Calculated properties

cubic Rb2AgIrF6 (No. 225) / PBEsol / cell volume per atom 16.5 Å^3/atom
Ta7Os2B4 (Immm) / PBE / magnetic moment 0.00 μB per atom
monoclinic CaBe(OH)4 (No. 9) / r2SCAN / cell volume per atom 8.2 Å^3/atom
orthorhombic BaAu (No. 62) / r2SCAN / cell volume per atom 33.5 Å^3/atom; vs experiment: volume 32.83 Å³/atom (diffraction)
cubic ReSi (No. 221) / r2SCAN / E_form -0.14 eV per atom; vs experiment: ReSi (cubic, P213): formation enthalpy -52.7 kJ/mol (298 K, uncertainty 20.9 kJ/mol)
monoclinic Gd9O6N5 (No. 10) / PBE / cell volume per atom 15.7 Å^3/atom
hexagonal ScMoF6 (No. 174) / r2SCAN / cell volume per atom 14.8 Å^3/atom
triclinic Na2CaCu3O6 (No. 2) / r2SCAN / magnetic moment 0.00 μB per atom